Relaxed structures from a DFT study of Fe on Si's site in ZrSiO4 (I41/amd)

They can include metastable forms and reference structures, such as a clean host or a free molecule. Learned potentials proposed many of the starting structures, and made any amorphous part.

A periodic cell (FeO168Si41Zr42, charge -1, atomic moments summing to 4.8 μB), relaxed in r2SCAN:
252
Lattice="-13.2452 0 5.988 -6.6226 -13.2452 0 3.3113 3.3113 14.9701" pbc="T T T"
O -4.522 -8.257 0.311
Si -3.31 -4.967 0.748
O -6.624 -12.896 0.986
O -6.624 -10.284 0.984
O -9.923 -12.813 1.824
O -3.309 -6.187 1.82
O -3.312 -3.747 1.82
Fe -6.626 -11.589 2.245
Si -6.621 -4.963 2.242
Zr -3.299 -1.646 2.246
O -7.844 -8.289 2.666
O -5.4 -8.288 2.666
O -5.398 -1.655 2.669
O -1.221 -1.646 2.667
O -12.041 -11.59 3.326
O -7.84 -4.963 3.316
O -5.402 -4.962 3.315
O -7.93 -11.59 3.507
Si -6.622 -8.284 3.735
Zr -9.932 -4.97 3.74
Zr -3.311 -4.967 3.738
Si -6.616 -1.655 3.743
Zr -9.929 -11.59 3.797
O -9.954 -9.489 4.18
O -9.93 -7.054 4.173
O -3.314 -7.052 4.172
O -9.923 -2.879 4.159
O -3.307 -2.882 4.171
O -3.332 -0.445 4.179
O -13.246 -9.5 4.817
O -6.622 -9.481 4.834
O -13.242 -7.063 4.814
O -6.623 -7.054 4.804
O -6.617 -2.876 4.813
O 0 -0.453 4.834
O -6.622 -0.438 4.819
Zr -13.254 -11.591 5.241
Si -9.938 -8.272 5.247
Zr -13.244 -4.976 5.244
Zr -6.622 -4.97 5.235
Si -9.927 -1.661 5.233
Si -3.315 -1.664 5.245
Zr -6.625 -11.589 5.258
O -17.763 -11.59 5.646
O -15.336 -11.59 5.675
O -11.175 -11.589 5.693
O -11.151 -4.968 5.663
O -8.713 -4.964 5.664
O -4.532 -4.966 5.663
O -2.089 -4.966 5.664
O -8.729 -11.588 5.752
O -15.332 -8.281 6.308
O -11.156 -8.27 6.322
O -8.72 -8.275 6.322
O -4.525 -8.275 6.321
O -11.144 -1.678 6.3
O -8.709 -1.655 6.308
O -4.533 -1.665 6.32
O -2.097 -1.659 6.32
Si -16.565 -11.589 6.745
Zr -13.247 -8.284 6.741
Zr -6.624 -8.282 6.731
Si -9.933 -4.963 6.737
Si -3.311 -4.966 6.732
Zr -6.625 -1.657 6.74
Zr -13.244 -1.65 6.685
Si -9.964 -11.587 6.775
O -13.247 -10.371 7.17
O -6.627 -10.36 7.179
O -13.245 -6.199 7.165
O -6.628 -6.188 7.155
O -13.245 -3.764 7.155
O -6.628 -3.748 7.158
O -6.625 0.432 7.17
O -0.003 0.427 7.179
O -16.57 -10.367 7.813
O -9.969 -10.366 7.844
O -9.935 -6.183 7.811
O -3.309 -6.185 7.804
O -9.932 -3.745 7.811
O -3.313 -3.747 7.805
O -9.947 0.433 7.812
O -3.347 0.436 7.842
Si -13.247 -11.592 8.241
Zr -16.567 -8.287 8.234
Zr -9.935 -8.275 8.244
Zr -3.311 -8.277 8.239
Si -13.245 -4.973 8.23
Si -6.627 -4.969 8.226
Zr -3.313 -1.652 8.24
Zr -9.944 -1.645 8.233
Si -0.002 1.656 8.236
O -14.468 -8.278 8.66
O -12.026 -8.277 8.667
O -7.845 -8.275 8.662
O -5.402 -8.275 8.66
O -7.846 -1.659 8.657
O -5.406 -1.658 8.663
O -1.221 -1.659 8.658
O -12.022 -1.646 8.656
O -14.456 -11.591 9.317
O -12.026 -11.59 9.315
O -14.464 -4.973 9.305
O -12.026 -4.973 9.305
O -7.844 -4.969 9.303
O -5.406 -4.969 9.293
O -1.222 1.655 9.311
O 1.222 1.656 9.302
O -18.565 -11.59 9.493
Si -13.25 -8.278 9.733
Si -6.623 -8.278 9.73
Zr -9.936 -4.964 9.729
Zr -3.311 -4.961 9.712
Si -13.244 -1.65 9.723
Si -6.628 -1.655 9.73
Si 0.001 -1.657 9.727
Zr -3.315 1.659 9.748
Zr -16.567 -11.589 9.783
O -3.311 -7.054 10.149
O -3.312 -2.867 10.146
O -16.537 -9.489 10.168
O -9.931 -9.493 10.17
O -9.933 -7.054 10.16
O -9.937 -2.882 10.161
O -9.913 -0.445 10.167
O -3.31 -0.432 10.165
O -13.245 -9.495 10.809
O -6.625 -9.498 10.801
O -13.249 -7.058 10.805
O -6.625 -7.057 10.8
O -13.244 -2.88 10.792
O -6.63 -2.876 10.8
O -6.624 -0.439 10.806
O -0.001 -0.438 10.799
Si -16.553 -8.27 11.233
Si -9.932 -8.271 11.235
Si -3.313 -8.274 11.224
Zr -13.245 -4.964 11.224
Zr -6.624 -4.967 11.219
Si -9.93 -1.662 11.233
Si -3.31 -1.655 11.228
Zr -6.62 1.656 11.226
Zr 0.001 1.655 11.22
O -4.533 -4.929 11.617
O -2.089 -4.929 11.617
O 2.091 1.616 11.624
O -17.764 -11.591 11.738
O -15.316 -11.591 11.679
O -11.154 -4.969 11.652
O -8.716 -4.967 11.651
O -4.53 1.658 11.659
O -2.09 1.657 11.658
O -15.334 -8.268 12.307
O -11.153 -8.272 12.304
O -8.712 -8.272 12.306
O -4.542 -8.273 12.281
O -11.147 -1.66 12.308
O -8.711 -1.665 12.307
O -4.531 -1.654 12.297
O -2.089 -1.656 12.297
Zr -13.243 -8.276 12.727
Zr -6.619 -8.278 12.73
Si -9.934 -4.97 12.723
Si -3.311 -4.937 12.685
Zr -13.245 -1.651 12.719
Zr -6.621 -1.657 12.724
Zr 0.002 -1.657 12.72
Si -3.309 1.658 12.729
Si -9.906 1.654 12.759
O -6.623 -10.375 13.14
O -13.238 -6.186 13.146
O -6.625 -6.181 13.139
O -13.24 -3.746 13.143
O -6.63 -3.746 13.141
O -0.006 0.433 13.141
O -13.233 -10.368 13.153
O -6.611 0.434 13.152
O -3.312 -6.172 13.709
O -16.519 -10.368 13.825
O -9.932 -10.366 13.798
O -9.934 -6.189 13.796
O -9.933 -3.752 13.796
O -3.311 -3.726 13.768
O -9.896 0.43 13.825
O -3.31 0.437 13.797
Zr -9.931 -8.277 14.227
Zr -3.313 -8.278 14.202
Si -13.239 -4.965 14.215
Si -6.629 -4.964 14.215
Zr -9.931 -1.663 14.228
Zr -3.309 -1.652 14.225
Si -6.611 1.655 14.221
Si -0.004 1.652 14.215
O -14.462 -8.274 14.647
O -12.025 -8.277 14.648
O -5.42 -8.278 14.627
O -12.023 -1.66 14.646
O -7.838 -1.666 14.648
O -5.402 -1.658 14.643
O -1.216 -1.652 14.643
O -7.848 -8.278 14.658
O -14.461 -4.965 15.28
O -12.022 -4.965 15.29
O -7.848 -4.971 15.288
O -5.412 -4.947 15.282
O 1.212 1.634 15.282
O -7.828 1.654 15.293
O -5.392 1.655 15.294
O -1.223 1.66 15.287
Si -13.244 -8.278 15.72
Si -6.618 -8.279 15.727
Zr -9.931 -4.972 15.719
Zr -3.311 -4.974 15.664
Si -6.618 -1.663 15.719
Zr -9.926 1.649 15.719
Zr -3.304 1.66 15.723
O -16.557 -9.498 16.146
O -9.94 -9.496 16.147
O -9.941 -7.06 16.146
O -9.932 -2.885 16.142
O -3.31 -2.86 16.134
O -9.932 -0.451 16.143
O -3.31 -0.425 16.146
O -13.243 -9.5 16.787
O -13.244 -7.055 16.786
O -6.612 -7.056 16.794
O -13.242 -2.876 16.786
O -6.62 -2.88 16.793
O -6.616 -0.44 16.787
Si -9.94 -8.278 17.223
Zr -13.243 -4.967 17.207
Zr -6.611 -4.978 17.216
Si -9.932 -1.667 17.216
Zr -6.615 1.653 17.209
O -11.15 -4.97 17.639
O -8.712 -4.969 17.638
O -8.709 1.616 17.612
O -4.525 1.657 17.641
O -15.33 -8.274 18.269
O -11.167 -8.278 18.288
O -11.154 -1.668 18.285
O -8.711 -1.668 18.286
Zr -13.253 -8.279 18.718
Si -9.93 -4.971 18.712
Si -9.932 1.624 18.679
O -13.244 -6.181 19.128
O -13.236 -3.746 19.128
O -6.621 2.868 19.128
O -9.933 2.861 19.699
O -9.932 0.412 19.76
Si -13.238 -4.964 20.203
O -12.026 -1.661 20.631

A periodic cell (FeO168Si41Zr42, charge +1, atomic moments summing to 2.8 μB), relaxed in r2SCAN:
252
Lattice="-13.2452 0 5.988 -6.6226 -13.2452 0 3.3113 3.3113 14.9701" pbc="T T T"
O -4.537 -8.275 0.32
Si -3.31 -4.967 0.747
O -6.626 -12.805 1.067
O -6.627 -10.374 1.065
O -9.912 -12.802 1.832
O -3.317 -6.187 1.82
O -3.304 -3.747 1.82
Fe -6.624 -11.589 2.245
Zr -3.312 -1.658 2.247
Si -6.621 -4.944 2.25
O -7.836 -8.3 2.658
O -5.411 -8.301 2.659
O -5.399 -1.646 2.674
O -1.211 -1.633 2.66
O -12.049 -11.589 3.318
O -7.841 -4.961 3.319
O -5.401 -4.958 3.318
O -7.839 -11.59 3.425
Si -6.624 -8.291 3.744
Zr -9.933 -4.967 3.743
Zr -3.311 -4.966 3.744
Si -6.621 -1.654 3.745
Zr -10.011 -11.589 3.756
O -9.936 -9.504 4.17
O -9.928 -7.065 4.163
O -3.32 -7.063 4.162
O -9.931 -2.876 4.168
O -3.303 -2.869 4.163
O -3.312 -0.429 4.171
O -13.251 -9.509 4.815
O -6.624 -9.51 4.821
O -13.248 -7.073 4.814
O -6.623 -7.065 4.808
O -6.622 -2.874 4.816
O -6.626 -0.434 4.818
O 0.001 -0.424 4.822
Si -9.934 -8.279 5.241
Zr -13.245 -4.996 5.23
Zr -6.623 -4.966 5.239
Si -9.933 -1.655 5.238
Si -3.309 -1.654 5.242
Zr -13.272 -11.595 5.251
Zr -6.623 -11.59 5.325
O -17.797 -11.59 5.658
O -15.355 -11.591 5.674
O -11.172 -11.589 5.669
O -8.731 -11.588 5.673
O -11.156 -4.973 5.664
O -8.715 -4.969 5.663
O -4.531 -4.963 5.66
O -2.092 -4.963 5.659
O -15.343 -8.289 6.315
O -11.156 -8.28 6.311
O -8.713 -8.281 6.312
O -4.534 -8.282 6.309
O -11.157 -1.659 6.309
O -4.53 -1.656 6.311
O -2.088 -1.651 6.312
O -8.718 -1.648 6.316
Si -16.581 -11.591 6.738
Si -9.949 -11.588 6.745
Zr -13.246 -8.288 6.737
Zr -6.625 -8.268 6.741
Si -9.935 -4.969 6.736
Si -3.311 -4.964 6.733
Zr -13.242 -1.733 6.724
Zr -6.621 -1.661 6.738
O -13.246 -10.375 7.164
O -6.621 -10.372 7.181
O -13.247 -6.202 7.16
O -6.623 -6.185 7.157
O -13.244 -3.77 7.163
O -6.626 -3.748 7.159
O -6.623 0.433 7.164
O 0.003 0.438 7.181
O -16.587 -10.378 7.821
O -9.941 -10.368 7.814
O -9.934 -6.187 7.809
O -3.312 -6.184 7.802
O -9.94 -3.747 7.806
O -3.311 -3.745 7.807
O -9.963 0.442 7.821
O -3.318 0.437 7.813
Si -13.227 -11.594 8.234
Zr -16.555 -8.275 8.233
Zr -9.936 -8.276 8.236
Zr -3.311 -8.276 8.223
Si -13.245 -4.991 8.239
Si -6.624 -4.967 8.233
Zr -9.929 -1.661 8.234
Zr -3.31 -1.654 8.235
Si 0.006 1.656 8.259
O -12.032 -1.633 8.647
O -14.468 -8.288 8.66
O -12.028 -8.283 8.657
O -7.843 -8.277 8.657
O -5.404 -8.276 8.655
O -7.843 -1.652 8.661
O -5.404 -1.656 8.657
O -1.216 -1.656 8.658
O -14.448 -11.592 9.307
O -12.016 -11.591 9.31
O -14.466 -4.977 9.305
O -12.025 -4.975 9.307
O -7.844 -4.966 9.304
O -5.404 -4.967 9.303
O -1.218 1.656 9.318
O 1.229 1.656 9.317
O -18.654 -11.59 9.414
Zr -16.482 -11.591 9.746
Si -13.246 -8.283 9.732
Si -6.623 -8.277 9.73
Zr -9.932 -4.967 9.73
Zr -3.312 -4.959 9.722
Si -6.621 -1.654 9.732
Si 0.003 -1.656 9.732
Si -13.244 -1.644 9.733
Zr -3.304 1.658 9.735
O -3.314 -7.053 10.14
O -16.556 -9.504 10.157
O -9.931 -9.495 10.157
O -9.935 -7.057 10.155
O -9.94 -2.87 10.151
O -3.311 -2.869 10.153
O -9.931 -0.432 10.159
O -3.307 -0.431 10.155
O -13.244 -9.502 10.805
O -6.623 -9.497 10.804
O -13.246 -7.061 10.802
O -6.625 -7.058 10.803
O -13.244 -2.87 10.797
O -6.622 -2.873 10.804
O -6.62 -0.433 10.803
O 0.004 -0.436 10.805
Si -16.558 -8.279 11.226
Si -9.936 -8.275 11.228
Si -3.317 -8.277 11.198
Zr -13.244 -4.969 11.227
Zr -6.623 -4.965 11.224
Si -9.933 -1.656 11.23
Si -3.309 -1.65 11.226
Zr -6.596 1.655 11.24
Zr 0.007 1.655 11.236
O -8.714 -4.965 11.65
O -4.532 -4.955 11.645
O -2.091 -4.955 11.645
O -17.758 -11.592 11.662
O -15.318 -11.592 11.655
O -11.153 -4.965 11.651
O 2.098 1.644 11.652
O -4.519 1.662 11.656
O -2.082 1.663 11.657
O -15.338 -8.277 12.296
O -11.154 -8.276 12.302
O -8.716 -8.275 12.302
O -4.533 -8.277 12.278
O -11.154 -1.653 12.301
O -8.713 -1.657 12.3
O -4.528 -1.647 12.3
O -2.09 -1.649 12.299
Zr -13.245 -8.277 12.724
Zr -6.635 -8.276 12.719
Si -9.933 -4.965 12.723
Si -3.312 -4.949 12.714
Zr -13.243 -1.666 12.73
Zr -6.621 -1.656 12.725
Zr 0.002 -1.657 12.724
Si -9.915 1.653 12.732
Si -3.3 1.667 12.728
O -13.245 -6.186 13.145
O -6.619 -6.188 13.148
O -13.245 -3.749 13.145
O -6.622 -3.747 13.148
O -13.236 -10.37 13.151
O -6.614 -10.367 13.152
O -6.611 0.437 13.151
O 0.003 0.436 13.152
O -16.543 -10.371 13.798
O -9.926 -10.361 13.801
O -9.931 -6.185 13.796
O -3.313 -6.169 13.785
O -9.931 -3.747 13.796
O -3.31 -3.73 13.793
O -9.92 0.434 13.802
O -3.303 0.448 13.799
Zr -3.318 -8.278 14.136
Zr -9.937 -8.272 14.222
Si -13.245 -4.968 14.22
Si -6.622 -4.967 14.219
Zr -9.929 -1.66 14.223
Zr -3.309 -1.629 14.212
Si -6.613 1.656 14.224
Si 0.005 1.657 14.222
O -14.466 -8.278 14.642
O -12.026 -8.276 14.646
O -5.393 -8.278 14.64
O -12.023 -1.658 14.646
O -7.837 -1.657 14.645
O -5.396 -1.654 14.647
O -1.22 -1.652 14.646
O -7.838 -8.276 14.653
O -14.465 -4.966 15.29
O -12.025 -4.967 15.291
O -7.837 -4.973 15.297
O -5.398 -4.965 15.29
O -7.834 1.654 15.295
O -5.395 1.657 15.297
O -1.211 1.665 15.3
O 1.229 1.653 15.293
Si -13.248 -8.278 15.716
Si -6.613 -8.278 15.717
Zr -9.935 -4.966 15.715
Zr -3.312 -4.89 15.704
Si -6.618 -1.655 15.718
Zr -9.923 1.649 15.719
Zr -3.308 1.665 15.722
O -16.558 -9.502 16.13
O -9.941 -9.495 16.145
O -9.942 -7.056 16.144
O -9.931 -2.881 16.141
O -3.309 -2.854 16.144
O -9.931 -0.442 16.143
O -3.308 -0.422 16.143
O -13.248 -9.497 16.79
O -13.25 -7.059 16.79
O -6.601 -7.066 16.802
O -13.245 -2.875 16.792
O -6.614 -2.877 16.79
O -6.621 -0.438 16.793
Si -9.957 -8.275 17.211
Zr -13.245 -4.966 17.212
Zr -6.627 -4.963 17.215
Si -9.932 -1.662 17.214
Zr -6.616 1.654 17.215
O -11.155 -4.973 17.638
O -8.713 -4.978 17.642
O -8.708 1.644 17.637
O -4.528 1.659 17.642
O -15.345 -8.277 18.266
O -11.167 -8.278 18.292
O -11.151 -1.665 18.288
O -8.712 -1.668 18.287
Zr -13.25 -8.278 18.706
Si -9.937 -4.98 18.709
Si -9.928 1.638 18.707
O -13.253 -6.19 19.137
O -13.244 -3.748 19.137
O -6.627 2.878 19.138
O -9.929 0.416 19.783
O -9.93 2.858 19.777
Si -13.247 -4.969 20.207
O -12.022 -1.659 20.634

A periodic cell (FeO64Si15Zr16, charge +1, net moment 3 μB), relaxed in HSE06 with forces of up to 0.14 eV/Å left:
96
Lattice="6.6226 -6.6226 5.988 6.6226 6.6226 5.988 -6.6226 -6.6226 5.988" pbc="T T T"
O -1.208 -1.634 2.655
O 1.209 -1.634 2.656
Si 0 -1.645 3.743
Zr 3.378 1.655 3.753
O 3.311 -2.868 4.16
O 3.315 -0.433 4.167
O 0 -2.867 4.813
O 0 -0.431 4.825
Zr 0.001 -4.968 5.24
Si 3.314 -1.654 5.24
O -4.537 -4.967 5.655
O -2.1 -4.968 5.667
O 2.101 -4.968 5.667
O 4.538 -4.968 5.655
O 2.11 1.655 5.668
O 4.542 1.655 5.665
O 2.1 -1.657 6.319
O 4.535 -1.652 6.313
Si -3.323 -4.968 6.736
Si 3.324 -4.968 6.736
Zr 0 -1.664 6.732
Zr 6.623 -1.591 6.727
Si 3.322 1.655 6.745
Zr 6.623 4.901 6.727
O 0 -6.183 7.15
O 6.623 -6.169 7.066
O 0 -3.752 7.15
O 6.623 -3.766 7.066
O 6.623 0.449 7.161
O 6.623 2.861 7.161
O -3.333 -6.176 7.824
O 3.334 -6.176 7.824
O -3.334 -3.759 7.824
O 3.334 -3.759 7.824
O 3.325 0.439 7.819
O 3.325 2.871 7.818
Zr -3.31 -8.281 8.233
Zr 3.311 -8.28 8.234
Si 0 -4.967 8.218
Fe 6.623 -4.967 8.234
Zr 3.31 -1.655 8.233
Si 6.623 1.655 8.25
O -1.216 -8.265 8.649
O 1.216 -8.265 8.65
O -1.216 -1.67 8.649
O 1.217 -1.67 8.649
O 5.414 -1.678 8.644
O 7.832 -1.679 8.643
O -1.206 -4.967 9.306
O 1.207 -4.967 9.306
O 5.407 1.655 9.318
O 7.838 1.655 9.318
O 5.421 -4.968 9.402
O 7.825 -4.968 9.403
Si 0 -8.268 9.723
Zr 3.246 -4.967 9.74
Si 0 -1.667 9.723
Si 6.623 -1.668 9.732
Zr 3.32 1.655 9.736
Zr 9.925 1.655 9.736
O 3.313 -9.49 10.149
O 3.313 -0.444 10.149
O 9.933 -0.445 10.149
O 3.308 -7.056 10.155
O 3.308 -2.879 10.154
O 9.938 -2.879 10.155
O 0 -9.48 10.8
O 0 -7.048 10.803
O 0 -2.886 10.803
O 6.623 -2.882 10.813
O 0 -0.455 10.8
O 6.623 -0.445 10.8
Zr 0 -11.59 11.153
Si 3.31 -8.277 11.228
Zr 0 -4.967 11.227
Si 3.31 -1.658 11.228
Si 9.936 -1.658 11.228
Zr 6.623 -4.968 11.303
O 2.081 -4.968 11.653
O 4.513 -4.967 11.656
O 2.088 -8.275 12.301
O 4.523 -8.28 12.307
O 2.088 -1.659 12.301
O 4.524 -1.655 12.307
O 8.723 -1.655 12.307
O 11.157 -1.659 12.301
Si 3.301 -4.967 12.733
Zr 6.623 -1.647 12.72
O 6.623 -6.184 13.153
O 6.623 -3.75 13.153
O 3.298 -6.183 13.806
O 3.298 -3.752 13.807
Zr 3.314 -8.277 14.222
Si 6.623 -4.967 14.222
O 5.406 -4.967 15.29
O 7.84 -4.967 15.291

A periodic cell (FeO64Si15Zr16, net moment 4 μB), relaxed in HSE06 with forces of up to 0.17 eV/Å left:
96
Lattice="6.6226 -6.6226 5.988 6.6226 6.6226 5.988 -6.6226 -6.6226 5.988" pbc="T T T"
O -1.2 -1.613 2.647
O 1.225 -1.653 2.676
Si 0.002 -1.648 3.742
Zr 3.328 1.64 3.765
O 3.319 -2.879 4.173
O 3.332 -0.449 4.161
O -0.006 -2.874 4.81
O -0.04 -0.448 4.836
Zr -0.001 -4.967 5.239
Si 3.309 -1.659 5.241
O 4.52 -5.009 5.643
O -4.519 -4.927 5.644
O -2.093 -4.961 5.671
O 2.094 -4.974 5.669
O 2.108 1.663 5.697
O 4.539 1.651 5.668
O 2.087 -1.649 6.307
O 4.52 -1.635 6.319
Si -3.319 -4.969 6.738
Si 3.32 -4.966 6.737
Zr -0.01 -1.661 6.73
Zr 6.608 -1.639 6.713
Zr 6.639 4.949 6.714
Si 3.328 1.66 6.754
O 6.791 -6.203 7.025
O 6.455 -3.732 7.025
O 0.003 -6.181 7.151
O -0.002 -3.753 7.15
O 6.619 0.442 7.163
O 6.626 2.869 7.162
O -3.315 -6.192 7.805
O 3.354 -6.167 7.832
O -3.354 -3.767 7.832
O 3.316 -3.743 7.805
O 3.326 0.445 7.829
O 3.34 2.88 7.823
Zr -3.307 -8.284 8.231
Zr 3.322 -8.269 8.236
Si 0 -4.967 8.227
Fe 6.623 -4.967 8.234
Zr 3.307 -1.652 8.234
Si 6.623 1.655 8.241
O -1.21 -8.265 8.639
O 1.225 -8.25 8.644
O -1.225 -1.685 8.644
O 1.211 -1.67 8.639
O 7.823 -1.699 8.636
O 5.399 -1.66 8.663
O -1.214 -4.971 9.306
O 1.215 -4.963 9.305
O 5.408 1.658 9.317
O 7.838 1.653 9.318
O 7.858 -5.135 9.443
O 5.388 -4.8 9.442
Si 0.006 -8.262 9.713
Si -0.005 -1.673 9.713
Si 6.621 -1.664 9.731
Zr 9.929 1.646 9.735
Zr 3.317 1.665 9.739
Zr 3.295 -4.952 9.756
O 3.324 -9.48 10.142
O 3.292 -2.863 10.148
O 9.922 -0.456 10.142
O 3.316 -7.05 10.16
O 9.93 -2.884 10.16
O 3.305 -0.432 10.161
O 0.009 -9.483 10.77
O -0.004 -7.051 10.799
O 0.004 -2.883 10.799
O 6.664 -2.865 10.824
O -0.008 -0.453 10.77
O 6.63 -0.438 10.798
Zr 0.001 -11.59 11.186
Si 3.306 -8.273 11.227
Zr 0.001 -4.967 11.228
Si 3.314 -1.654 11.228
Si 9.94 -1.662 11.228
Zr 6.622 -4.968 11.271
O 2.084 -4.963 11.657
O 4.516 -4.976 11.686
O 2.083 -8.283 12.295
O 4.512 -8.291 12.314
O 2.103 -1.676 12.306
O 4.537 -1.663 12.295
O 11.162 -1.652 12.296
O 8.734 -1.644 12.315
Si 3.295 -4.972 12.743
Zr 6.631 -1.651 12.717
O 6.62 -6.189 13.156
O 6.627 -3.746 13.156
O 3.283 -6.193 13.811
O 3.298 -3.756 13.817
Zr 3.302 -8.288 14.22
Si 6.623 -4.968 14.222
O 5.402 -4.971 15.289
O 7.844 -4.964 15.288

A periodic cell (FeO64Si15Zr16, charge -1, net moment 5 μB), relaxed in HSE06:
96
Lattice="6.6226 -6.6226 5.988 6.6226 6.6226 5.988 -6.6226 -6.6226 5.988" pbc="T T T"
O -1.218 -1.635 2.667
O 1.219 -1.636 2.668
Si 0 -1.65 3.736
Zr 3.298 1.655 3.793
O 3.312 -2.871 4.168
O 3.326 -0.445 4.167
O 0 -2.875 4.806
O 0 -0.454 4.835
Zr 0 -4.967 5.24
Si 3.312 -1.656 5.24
O -4.513 -4.967 5.645
O 4.513 -4.968 5.644
O -2.092 -4.967 5.674
O 2.093 -4.968 5.673
O 4.543 1.655 5.682
O 2.109 1.655 5.751
O 2.096 -1.656 6.312
O 4.524 -1.642 6.313
Si -3.318 -4.968 6.744
Si 3.318 -4.968 6.743
Zr -0.001 -1.661 6.723
Zr 6.624 -1.67 6.686
Zr 6.624 4.981 6.686
Si 3.341 1.655 6.776
O 6.623 -6.267 6.968
O 6.622 -3.668 6.968
O 0 -6.179 7.146
O 0.001 -3.756 7.146
O 6.623 0.44 7.165
O 6.623 2.871 7.165
O -3.332 -6.187 7.812
O 3.332 -6.186 7.813
O -3.332 -3.749 7.813
O 3.332 -3.749 7.811
O 3.349 0.435 7.843
O 3.349 2.876 7.843
Zr -3.321 -8.269 8.232
Zr 3.322 -8.269 8.235
Si 0 -4.967 8.232
Fe 6.623 -4.967 8.234
Zr 3.321 -1.666 8.234
Si 6.623 1.655 8.236
O -1.22 -8.242 8.625
O 1.222 -8.241 8.625
O -1.221 -1.694 8.625
O 1.221 -1.693 8.624
O 5.404 -1.677 8.656
O 7.841 -1.677 8.655
O -1.215 -4.967 9.303
O 1.216 -4.968 9.303
O 5.411 1.655 9.321
O 7.835 1.656 9.322
O 5.324 -4.967 9.499
O 7.922 -4.968 9.5
Si 0 -8.249 9.691
Si 0 -1.686 9.691
Si 6.623 -1.663 9.724
Zr 3.317 1.655 9.746
Zr 9.93 1.655 9.743
Zr 3.325 -4.967 9.783
O 3.312 -9.493 10.155
O 3.299 -7.066 10.156
O 3.298 -2.868 10.155
O 9.947 -2.868 10.156
O 3.312 -0.441 10.156
O 9.934 -0.442 10.155
O 0 -9.482 10.716
O 0 -0.453 10.717
O 0 -7.048 10.786
O 0 -2.887 10.786
O 6.624 -2.858 10.823
O 6.624 -0.437 10.795
Zr 0.001 -11.59 11.206
Si 3.311 -8.278 11.228
Zr 0.001 -4.968 11.228
Si 3.311 -1.656 11.228
Si 9.935 -1.656 11.228
Zr 6.623 -4.968 11.251
O 2.081 -4.967 11.67
O 4.515 -4.967 11.74
O 2.099 -8.266 12.3
O 4.526 -8.279 12.3
O 2.099 -1.67 12.3
O 4.527 -1.656 12.299
O 8.72 -1.655 12.301
O 11.146 -1.669 12.3
Zr 6.623 -1.651 12.711
Si 3.282 -4.967 12.765
O 6.623 -6.195 13.161
O 6.624 -3.74 13.161
O 3.274 -6.189 13.831
O 3.274 -3.746 13.831
Zr 3.302 -8.289 14.221
Si 6.623 -4.967 14.222
O 5.396 -4.967 15.283
O 7.85 -4.967 15.282

A periodic cell (FeO64Si15Zr16, charge -2, net moment 4 μB), relaxed in HSE06 with forces of up to 0.13 eV/Å left:
96
Lattice="6.6226 -6.6226 5.988 6.6226 6.6226 5.988 -6.6226 -6.6226 5.988" pbc="T T T"
O -1.221 -1.625 2.669
O 1.222 -1.625 2.671
Si 0 -1.645 3.732
Zr 3.26 1.655 3.816
O 3.311 -2.871 4.17
O 3.329 -0.45 4.167
O 0 -2.878 4.798
O 0 -0.466 4.847
Zr 0 -4.967 5.238
Si 3.311 -1.656 5.24
O -4.5 -4.967 5.633
O 4.501 -4.968 5.632
O -2.089 -4.967 5.683
O 2.09 -4.968 5.682
O 4.549 1.655 5.692
O 2.114 1.655 5.803
O 2.096 -1.657 6.309
O 4.519 -1.639 6.312
Si -3.323 -4.968 6.748
Si 3.323 -4.967 6.748
Zr 0 -1.661 6.717
Zr 6.623 -1.708 6.664
Zr 6.623 5.018 6.664
Si 3.36 1.655 6.795
O 6.623 -6.284 6.884
O 6.622 -3.651 6.885
O 0 -6.176 7.141
O 0.001 -3.759 7.141
O 6.623 0.437 7.169
O 6.622 2.873 7.169
O -3.342 -6.189 7.81
O 3.343 -6.188 7.81
O -3.342 -3.746 7.81
O 3.342 -3.746 7.81
O 3.369 0.431 7.858
O 3.369 2.88 7.857
Zr -3.327 -8.264 8.232
Zr 3.328 -8.264 8.235
Si 0 -4.967 8.235
Fe 6.623 -4.968 8.234
Zr 3.327 -1.671 8.234
Si 6.623 1.655 8.233
O -1.223 -8.221 8.61
O 1.225 -8.221 8.61
O -1.224 -1.714 8.61
O 1.224 -1.714 8.609
O 5.402 -1.687 8.658
O 7.844 -1.688 8.658
O -1.218 -4.967 9.299
O 1.218 -4.968 9.299
O 5.413 1.655 9.326
O 7.833 1.656 9.327
O 5.306 -4.967 9.583
O 7.939 -4.967 9.583
Si 0.001 -8.231 9.672
Si 0 -1.705 9.672
Si 6.623 -1.667 9.72
Zr 9.929 1.655 9.749
Zr 3.364 -4.967 9.806
Zr 3.317 1.655 9.751
O 3.314 -9.494 10.158
O 3.295 -7.071 10.156
O 3.294 -2.862 10.155
O 9.951 -2.863 10.156
O 3.313 -0.441 10.159
O 9.933 -0.441 10.158
O 0 -9.476 10.665
O 0 -0.459 10.665
O 0 -7.041 10.775
O 0 -2.893 10.776
O 6.624 -2.846 10.835
O 6.624 -0.434 10.786
Zr 0.001 -11.59 11.21
Si 3.312 -8.279 11.228
Zr 0.001 -4.967 11.229
Zr 6.623 -4.967 11.247
Si 3.312 -1.656 11.228
Si 9.934 -1.656 11.228
O 2.074 -4.967 11.68
O 4.509 -4.967 11.791
O 2.104 -8.262 12.299
O 4.527 -8.281 12.298
O 2.104 -1.673 12.3
O 4.528 -1.654 12.297
O 8.72 -1.654 12.298
O 11.141 -1.672 12.3
Zr 6.622 -1.652 12.704
Si 3.263 -4.967 12.784
O 6.623 -6.203 13.172
O 6.624 -3.732 13.172
O 3.254 -6.192 13.845
O 3.254 -3.743 13.846
Zr 3.296 -8.294 14.221
Si 6.623 -4.967 14.222
O 5.388 -4.967 15.273
O 7.859 -4.967 15.272
